Computed values

Within GGA-PBEsol, orthorhombic W₃VGeSi₇ (Imm2, orthorhombic) is found to have a density of states within about 0.4 eV of the Fermi level of 0.254 states/eV per atom.
When IrO2 (P42/mnm) is measured, the formation enthalpy is -58 kcal/mol (298 K). Within GGA-PBEsol, fluorite IrO2 (Fm-3m) is found to have an energy of formation of -0.5 eV/atom.
Within MACE-MPA-0 (machine-learned potential), tetragonal TiTaC₂ (P4/mmm, tetragonal) (+2% uniaxial deformation along [100]) (remark: without LO-TO splitting) is found to have a top optical phonon of 586 cm-1.
monoclinic ZrPt₃Si₄ (Pm, monoclinic) was studied in SevenNet-l3i5 (machine-learned potential) (remark: without LO-TO splitting), where its top optical phonon equals 376 cm-1.
Within PET-MAD-S 1.6 (machine-learned potential), WMo (Cmmm) is found to have an energy relative to the Imma structure of 1.99 meV/atom.
Experimentally, unstrained La3AgSiS7 (P63) has a = 10.421, c = 5.785 Å (293 K, diffraction). Within r²SCAN, La3AgSiS7 (P63) (-2.25% uniaxial strain along [0001]) is found to have a lattice constant a of 10.56 Å, a lattice constant c of 5.689 Å, a density of 4.697 g/cm³, a mean distance to the nearest neighbour of 2.428 Å, a shortest distance from S to its first shell of neighbours of 2.089 Å and a longest distance from S to its first shell of neighbours of 2.449 Å.
Within MACE-MPA-0 (machine-learned potential), tetragonal MnCuCd₂ (P4/mmm, tetragonal) is found to have an elastic constant C44 of 58.22 GPa, a Poisson's ratio (Hill average) of 0.328, a longitudinal speed of sound in a polycrystal of 3.846 km/s, a transverse speed of sound in a polycrystal of 1.946 km/s and an elastic Debye temperature of 251.6 K.
Measurements on unstrained Fe5Si3 (P63/mcm) find a volume of 11.58 Å³/atom (diffraction). xifengite (Fe₅Si₃) ((0001)-plane biaxial strain: -1%) was studied in GGA-PBE, where its volume equals 11 Å³/atom.
Within r²SCAN, tetragonal LaYAl₂O₆ (I4̄2m, tetragonal) (P = 1.5 GPa) is found to have a mean electron mass of 0.62 m_e.
rhombohedral Ni₂Al₅ (R3̄m, rhombohedral) ((0001)-plane biaxial strain: +0.8%) was studied in PET-OMat-S (machine-learned potential), where its volume equals 14 Å³/atom.
orthorhombic ordered MoSe₀.₅Te₁.₅ (Imm2, orthorhombic) was studied in LDA, where its energy of formation equals -0.3 eV/atom.
Within r²SCAN, orthorhombic ordered Si₀.₁Ge₀.₉ (Imm2, orthorhombic) is found to have an energy of formation of 0.0 eV/atom.
Within GGA-PBE, tetragonal ordered InP₀.₅As₀.₅ (P4̄m2, tetragonal) (P = 1 GPa) is found to have a calculated band gap of 0.0 eV.
A sheet of ReSSe was studied in r2SCAN+rVV10, where its density of states within about 0.2 eV of the Fermi level equals 0.872 states/eV per atom.
Within LDA, orthorhombic ordered Rb₀.₅K₀.₅AlH₄ (Cmmm, orthorhombic) is found to have a volume of 11 Å³/atom.
cubic LaCaAlTiO₆ (F4̄3m, cubic) was studied in GGA-PBEsol, where its shear modulus (Hill average) equals 119.5 GPa, its Young's modulus (Hill average) equals 298.4 GPa, its elastic constant C11 equals 347.2 GPa, its elastic constant C12 equals 122.8 GPa and its elastic constant C44 equals 124.6 GPa.